vdW-DF run on ordered Sr₀.₅Ca₀.₅RuO₃ [I-42m, tetragonal], 12 GPa finished: density of states within about 0.2 eV of the Fermi level = 0.566 states/eV per atom, spin polarisation near the Fermi level = -26.82 %, largest spin moment on one atom = 1.082 μB
PW91 run on Ni2MnIn [Fm-3m], -2.4% biaxial strain in the (001) plane, other dimensions held finished: density of states within about 0.2 eV of the Fermi level = 0.657 states/eV per atom, mean Fermi velocity = 4.703 10⁵ m/s, spin polarisation near the Fermi level = -34.65 %, largest spin moment on one atom = 3.482 μB [measured: unstrained Ni2MnIn (Fm-3m): ordered moment 3.7 μB (for Mn, 15 K, XMCD)]
PBEsol run on W₄CoNi [R-3m, rhombohedral], 6 GPa finished: density of states within about 0.2 eV of the Fermi level = 1.087 states/eV per atom, spin polarisation near the Fermi level = -4.31 %, largest spin moment on one atom = 0.558 μB
PBEsol run on AlAu [R-3m, rhombohedral] finished: density of states within about 0.2 eV of the Fermi level = 0.350 states/eV per atom
WC run on RhPt [R-3m, rhombohedral], applied [0001]–[11-20] shear of +3.38% finished: density of states within about 0.2 eV of the Fermi level = 1.679 states/eV per atom, mean Fermi velocity = 4.329 10⁵ m/s
PBEsol run on CoNi3Al4 [P4/mmm], -0.75% biaxial strain in the (001) plane finished: density of states within about 0.2 eV of the Fermi level = 0.611 states/eV per atom, energy relative to the unstrained cell = 0.688 meV/atom, mean in-plane stress, positive in tension = -1.132 GPa
PBEsol run on TaSi [Cmmm] finished: density of states within about 0.2 eV of the Fermi level = 0.405 states/eV per atom, mean Fermi velocity = 8.426 10⁵ m/s
GFN1-xTB (tight binding) run on GeSi₃C₃Sn [P3m1, trigonal], -0.75% (10-10) biaxial strain finished: density of states within about 0.2 eV of the Fermi level = 0.130 states/eV per atom, energy relative to the unstrained cell = 1.438 meV/atom, mean in-plane stress, positive in tension = -2.275 GPa
SCAN run on RuNbO₄ [I-4m2, tetragonal] finished: density of states within about 0.2 eV of the Fermi level = 0.496 states/eV per atom
PBE+D3(BJ) run on AuAlO₂ [I4mm, tetragonal], 8 GPa finished: density of states within about 0.2 eV of the Fermi level = 0.414 states/eV per atom, mean Fermi velocity = 3.109 10⁵ m/s
LDA run on Ni₂Cu₃ [C2/m, monoclinic], ε_[100] = -1%, uniaxial (remark: doubtful: the average over energy may be far from the value at the Fermi level itself, and can even change the other way) finished: density of states within about 0.2 eV of the Fermi level = 0.818 states/eV per atom
r2SCAN run on CoCu [P-6m2], +1.6% uniaxial strain along [11-20] finished: density of states within about 0.2 eV of the Fermi level = 0.542 states/eV per atom, mean Fermi velocity = 5.185 10⁵ m/s, spin polarisation near the Fermi level = -46.85 %, largest spin moment on one atom = 1.843 μB